Computed values

When AlN is calculated with WC (remark: doubtful: it includes the strain energy of another functional's geometry), the heat of formation is -1.7 eV/atom. Measurements on it find a formation enthalpy of -318 kJ/mol (298 K, Kubaschewski thermochemical tables).
When LiPbBi (#216) is calculated with DFT-LDA, the heat of formation is -0.1 eV/atom.
When SnNbS₄ (#156) is calculated with r2SCAN meta-GGA (remark: doubtful: it includes the strain energy of another functional's geometry), the heat of formation is -0.8 eV/atom.
We ran RPBE on ordered Mg₀.₂₅Cd₀.₇₅O (#156) (remark: doubtful: it includes the strain energy of another functional's geometry) and found that its heat of formation is -1.3 eV/atom.
When Ir₂RhAl₃ (#123) is calculated with GGA-PBEsol, the heat of formation is -1.0 eV/atom.
We ran GGA-PBE on Nb₂Mo₃Co₃ (#38) and found that its heat of formation is 0.2 eV/atom.
We ran DFT-LDA on BaAl₂TiO₆ (#123) (remark: doubtful: it includes the strain energy of another functional's geometry) and found that its heat of formation is -3.0 eV/atom.
We ran GGA-PBEsol on Be₃Zn₃SSe₅ (#156) and found that its heat of formation is -0.7 eV/atom.
When Nb6C5N (C2/m) is calculated with optB88-vdW (remark: doubtful: it includes the strain energy of another functional's geometry), the heat of formation is -0.7 eV/atom.
We ran GGA-PBE on SnGe₄Si (#156) and found that its heat of formation is 0.1 eV/atom.
When Cd₃Zn₂S₃Se₂ (#160) is calculated with SevenNet-l3i5 (machine-learned potential), the heat of formation is -0.7 eV/atom.
When L12 NiPt₃ (#221) is calculated with GGA-PBEsol, the heat of formation is -0.1 eV/atom.
We ran PET-OMAD-S (machine-learned potential) on Cu3Zn3P4 (P-43m) and found that its heat of formation is 0.0 eV/atom.
When TiCr₃Se₆ (#146) is calculated with GGA-PBEsol, the heat of formation is -0.6 eV/atom.
When TaAu₇ (#229) is calculated with GGA-PBE, the heat of formation is 0.2 eV/atom.
When Sn2Ge3Si3 (Cm) is calculated with GGA-PBE (remark: doubtful: it includes the strain energy of another functional's geometry), the heat of formation is 0.1 eV/atom.
When AgZn (#187) is calculated with DFT-LDA, the heat of formation is -0.1 eV/atom. In the lab, AgZn (phase not stated) shows a formation enthalpy of -14.2 kJ/mol (298 K).
We ran LAK on HfSnO4 (P-4m2) and found that its heat of formation is -2.9 eV/atom.
We ran PBE+U on Li₃Cr₂Fe₂O₈ (#12) and found that its heat of formation is -2.1 eV/atom.
We ran DFT-LDA on Sc₂Ge₂Te₅ (#164) and found that its heat of formation is -0.7 eV/atom.
We ran PET-OMat-S (machine-learned potential) on PtNiSi₂ (#31) and found that its heat of formation is -0.6 eV/atom.
When MgIn2Si2 (P4mm) is calculated with PET-OMat-S (machine-learned potential), the heat of formation is 0.4 eV/atom.
When ordered CdSe₀.₅Te₀.₅ (#160) is calculated with PBEsol+D3 (remark: doubtful: it includes the strain energy of another functional's geometry), the heat of formation is -0.4 eV/atom.
We ran r2SCAN meta-GGA on PbSn₃Se₈ (#65) (remark: doubtful: it includes the strain energy of another functional's geometry) and found that its heat of formation is -0.2 eV/atom.